Computed values

[PBEsol] Ag3CoC6N6 (P-31m), neutral N antisite on the C site (NC), supercell of 32 atoms: total spin magnetic moment of the cell = 1 μ_B, largest local spin magnetic moment μ_spin = 0.480 μ_B
[r²SCAN] Mg2PN3 (Cmc21), Re substituting for Mg, 1 in 16: calculated widest DOS gap near the Fermi level EF = 1.087 eV, calculated energy of the lowest unoccupied state relative to the highest occupied state = 1.087 eV; vs experiment: undoped Mg2PN3 (Cmc21): band gap 5.0 eV (powder, diffuse reflectance)
[r²SCAN] BC8 elemental silicon, substitutional Na (NaSi), site fraction 1/64: calculated energy of the lowest unoccupied state relative to the highest occupied state = 0.000 eV
[SevenNet-0 (machine-learned potential)] AlCd2ZnPt4 (Fmm2): average volume per atom = 16.3 Å^3/atom